Calculations on KLiNb2O6 (R3m) (R3m order with 70% unlike pairs) with r²SCAN yield a directionally averaged hole effective mass (harmonic mean) of 2.118 m₀ and an energy difference ΔE with respect to the R3 ordered configuration of 227.1 meV atom⁻¹.

With PBEsol+D3(BJ), we obtain for Ga8PAs6Sb (Pmm2) (-1% biaxial strain in the (001) plane) a directionally averaged hole effective mass (harmonic mean) of 0.076 m₀.

Calculations on Ti2NbC2N (I4mm) with PET-OMat-S (machine-learned potential) yield a bulk modulus B$_{0}$ of 266 GPa.

With r²SCAN, we obtain for RuRh (R$\bar{3}$m) a DOS at the Fermi level of 0.993 states/eV per atom and a mean Fermi velocity ⟨v$_{F}$⟩ of 6.528 10⁵ m/s.

Calculations on ordered Ga$_{0.5}$Al$_{0.5}$ (R$\bar{3}$m) (-1.5% biaxial strain parallel to (10$\bar{1}$0)) with GGA-PBEsol (remark: doubtful) yield an E$_{strained}$ − E$_{unstrained}$ of 1.142 meV atom⁻¹.

With GGA-PBE, we obtain for VGa3 (Pm-3n) (at 20 GPa) (remark: not the ground state) a theoretical VBM–CBM gap of 0.0 eV.

With PET-OMAD-S (machine-learned potential), we obtain for CaCdMg$_{10}$ (P6/mmm) a formation enthalpy of 0.1 eV per atom.

With PET-OMat-S (machine-learned potential), we obtain for CaO (calcium oxide) (pressurized to 3 GPa) an atomic volume of 14 Å3/atom. Experiment gives CaO (Fm-3m) at ambient pressure a volume of 13.91 Å³/atom (diffraction).

With WC, we obtain for PtAl$_{7}$ (Pmmm) an electronic DOS in a window of about ±0.2 eV centered on the Fermi energy of 0.332 states/eV per atom.

Calculations on Lu$_{2}$NiVO$_{6}$ (P2$_{1}$/c) with PBE+U yield a formation enthalpy of -3.1 eV per atom.

With HSE06@PBE, we obtain for Na3As-type sodium antimonide (+1.6% biaxial strain parallel to (0001)) a theoretical VBM–CBM gap of 1.0 eV. When Na3Sb (hexagonal, Na3As type, P63/mmc) is measured, the band gap is 1.1 eV (n-type).

Calculations on Ge$_{2}$Sn$_{5}$C$_{5}$ (P3m1) (pressurized to 1 GPa) with PET-OMat-S (machine-learned potential) yield an atomic volume of 18 Å3/atom.

With GGA-PBE, we obtain for ZnWO$_{4}$ (zinc tungstate) (P2/c) (+0.5% biaxial strain parallel to (001)) (remark: doubtful) a directionally averaged hole effective mass (harmonic mean) of 2.342 m₀.

Calculations on BaSrRuSnO₆ (I4̄) with HSEsol yield a maximum local spin moment of 1.194 μ_B.

With rigid-ion Morse (force field), we obtain for Li6ZnO4 (P42/nmc) (+1% biaxial strain in the (001) plane) (remark: without LO-TO splitting) a highest Γ-point phonon frequency of 724 1/cm.

With r²SCAN, we obtain for ordered In$_{0.25}$Ga$_{0.5}$Al$_{0.25}$Sb (R3m) (uniaxially strained by +3% along [0001], zero transverse strain) an E$_{strained}$ − E$_{unstrained}$ of 8.527 meV atom⁻¹ and a σ (uniaxial, tension positive) of 2.897 GPa.

With GGA-PBEsol, we obtain for Cu$_{2}$CdSnO$_{4}$ (C2/m) (-2.4% biaxial strain parallel to (100)) an atomic volume of 13 Å3/atom.

With r2SCAN+D3(BJ), we obtain for GeI4 (P-43m) (remark: without LO-TO splitting) a highest Γ-point phonon frequency of 249 1/cm.

With PET-MAD-S 1.6 (machine-learned potential), we obtain for ordered Hg$_{0.5}$Cd$_{0.5}$S (P4/mmm) a formation enthalpy of -0.4 eV per atom.

Calculations on PbSiGe$_{2}$ (P$\bar{4}$m2) with PET-OMAD-S (machine-learned potential) yield an elastic stiffness coefficient c$_{44}$ of 31.87 GPa.

With GGA-PBEsol, we obtain for CuGaOTe (P3m1) (pressurized to 4.5 GPa) a volume change of -5.445 %.

Calculations on CdI2-type tin diselenide with PBE+D3(BJ) yield a lattice parameter a of 3.842 Å, a length of lattice vector c of 6.008 Å, a volumetric mass density of 5.982 g/cc, a ⟨d$_{NN}$⟩ of 2.731 Å, a shortest Sn nearest-neighbour distance of 2.731 Å and a longest Sn–neighbour distance in the first coordination sphere of 2.731 Å. As measured, it has a = 3.811, c = 6.137 Å (powder X-ray diffraction) and a density of 6.01 g/cm³ (trigonal).

Calculations on BiTaO4 (Cmmm) with mBJ yield a theoretical direct gap E$_{g}$,dir of 2.864 eV. Measurements on BiTaO4 (P-1) find a band gap of 2.77 eV (powder, UV-visible diffuse reflectance).

With CHGNet 0.3.0 (machine-learned potential), we obtain for W2MoO9 (P4/mmm) a softest optical mode frequency at q = 0 (negative if unstable) of -189.2 1/cm.